First-principles data

Experiment gives unstrained TaKO3 (Pm-3m) a volume of 12.69 Å³/atom (298 K, diffraction).
Task: estimate the r²SCAN result for cubic TaKO3 ((110) biaxial strain, ε = -0.75%).
Answer: volume 12.6 Å³ per atom

In experiments on Ni3Sb (Pmmn), the volume is 13.02 Å³/atom (diffraction).
Q: What does PBEsol give for Ni3Sb (space group Pm-3m)?
A: The volume is 12.5 Å³ per atom.

Task: estimate the LDA result for 1T-HfSe2.
Answer: volume 23.3 Å³ per atom

Task: estimate the PBEsol result for PbHgCl6 (space group R-3).
Answer: volume 26.2 Å³ per atom

Q: What does mBEEF give for YCaAgF6 (space group P3)?
A: The volume is 13.2 Å³ per atom.

Task: estimate the PBEsol result for CuSrLiCl6 (space group P312).
Answer: volume 23.3 Å³ per atom

Task: estimate the LDA result for GaSb2O4Br (space group P4/mmm).
Answer: volume 14.1 Å³ per atom

Task: estimate the r²SCAN result for BaTiP2S8 (space group P-3) (+3% biaxial strain in the (0001) plane).
Answer: volume 23.1 Å³ per atom

Q: What does MS2 give for HfNbAsP (space group P63mc)?
A: The volume is 17.6 Å³ per atom.

Q: What does r²SCAN give for Pd4Ti (space group I4/m)?
A: The volume is 14.9 Å³ per atom.

Q: What does optB88-vdW give for MgCaO2 (space group Pmmn)?
A: The volume is 11.9 Å³ per atom.

Q: What does r²SCAN give for Ga4SrBa3Si4 (space group P-6m2)?
A: The volume is 26.1 Å³ per atom.

Task: estimate the r2SCAN+rVV10 result for MgMoSe4 (space group C2/c).
Answer: volume 24.5 Å³ per atom

Q: What does PBEsol give for Fe2Co (space group I4/mmm)?
A: The volume is 11.1 Å³ per atom.

Task: estimate the AM05 result for CdAuZr2 (space group P4mm).
Answer: volume 20.1 Å³ per atom

Q: What does r2SCAN+D4 give for Al3In5P4Sb4 (space group R3m)?
A: The volume is 27.8 Å³ per atom.

Task: estimate the optB88-vdW result for Al2Co3Nb (space group P4/mmm).
Answer: volume 12.3 Å³ per atom

Task: estimate the HSE06 result for Na2RbAs (space group R-3m).
Answer: volume 31.4 Å³ per atom

Task: estimate the r²SCAN result for Sc2GaN3 (space group I4/mmm) (at 6 GPa).
Answer: volume 10.6 Å³ per atom

Experimentally, unstrained CrB4 (Immm) has a volume of 7.45 Å³/atom (diffraction).
Task: estimate the LDA result for CrB4 (space group Immm) (ε_[100] = +0.8%, uniaxial).
Answer: volume 7.2 Å³ per atom

Q: What does LDA give for MnCrNb2 (space group Fm-3m) (ε_[001] = -2%, uniaxial)?
A: The volume is 13.6 Å³ per atom.

Task: estimate the r²SCAN result for HfLuGe4 (space group Pm).
Answer: volume 18.8 Å³ per atom

Q: What does HISS give for Au2SrGeS2Se2 (space group C2)?
A: The volume is 26.6 Å³ per atom.

Task: estimate the r²SCAN result for Mg4Sb2O (space group I4/mmm).
Answer: volume 19.2 Å³ per atom

Task: estimate the TM result for LaTiNO2 (space group I212121).
Answer: volume 12.3 Å³ per atom

Task: estimate the r2SCAN+D3(BJ) result for Sn2HfS6 (space group P-31m).
Answer: volume 23.1 Å³ per atom

Q: What does MACE-MPA-0 (machine-learned potential) give for TiZr2Mg (space group P4/mmm)?
A: The volume is 21.5 Å³ per atom.

Task: estimate the r²SCAN result for Pt2Zr2GeSi (space group R3m).
Answer: volume 19.3 Å³ per atom

Q: What does PET-MAD-S 1.6 (machine-learned potential) give for HfCu2P2 (space group P-3m1)?
A: The volume is 15.2 Å³ per atom.

Q: What does HSE06 give for cubic Tl2SiF6 (space group Fm-3m)?
A: The volume is 17.8 Å³ per atom.

Q: What does PBEsol give for Al9Y2La (space group R-3m)?
A: The volume is 19.6 Å³ per atom.

Q: What does PBEsol give for SrYAgSe3 (space group C2/m)?
A: The volume is 25.1 Å³ per atom.